With r2SCAN, we obtain for MgPd6Zn5 [Cmmm] a unit-cell parameter a of 4.115 angstrom, a lattice constant b of 12.38 angstrom and a unit-cell parameter c of 6.668 angstrom. Calculations on substitutional Re on the W site (site 3 of 3) in Ta6W5Al [C2/m] (1 in 10) with LDA yield a density of electronic states g(E) within roughly 0.4 eV on either side of the Fermi level of 0.604 states/eV per atom. With r2SCAN, we obtain for the TiVO4(100) surface [Pmma] (5.7 Å film) a net spin moment of 0.17 μB/atom. With PET-MAD-S 1.6 (machine-learned potential), we obtain for Ga6As5N [P31m] a K_0 of 76 GPa. Calculations on Hf3P [Cmcm] with HSE06 yield a density of electronic states g(E) within roughly 0.2 eV on either side of the Fermi level of 0.390 states/eV per atom. Calculations on substitutional P on the Te site in Pt2Bi3Te [P-3] (1 in 6) with BEEF-vdW yield a substitution energy E_sub of 0.56 eV. Calculations on HfTa3V8 [P3m1] with PBEsol yield an elastic constant C33 of 270.4 GPa, an elastic constant C44 of 36.77 GPa and a Poisson's ratio from the Hill-averaged bulk and shear moduli of 0.407. Calculations on neutral He in an interstitial position in La2MoO6 [P2_1/c] (36-atom cell) with r²SCAN0 yield a calculated maximum bandgap in the neighbourhood of the Fermi energy of 4.943 eV and a calculated energy gap between occupied and unoccupied states of 4.943 eV. In the lab, undoped La2MoO6 (I-42m) shows a band gap of 3.65 eV (powder, absorption edge from reflection spectrum). Calculations on Zr3NbN3 [Cmcm] with PBEsol yield a volume per atom of 13.0 Å3/atom. Calculations on Hg2Zn6SeS7 [Pm] (far pair) with r²SCAN+SOC (remark: doubtful: it includes the strain energy of another functional's geometry) yield a pair interaction energy (negative = attractive) of -0.012 eV. Calculations on a neutral As vacancy (site 1 of 3) in In3Ga3N2As4 [Cm] (36-atom cell) with r²SCAN+D3(BJ)-ATM yield a calculated energy gap between occupied and unoccupied states of 0.000 eV. With HSE06, we obtain for InAl2P3 [Cc] a smallest interatomic separation of 2.358 angstrom.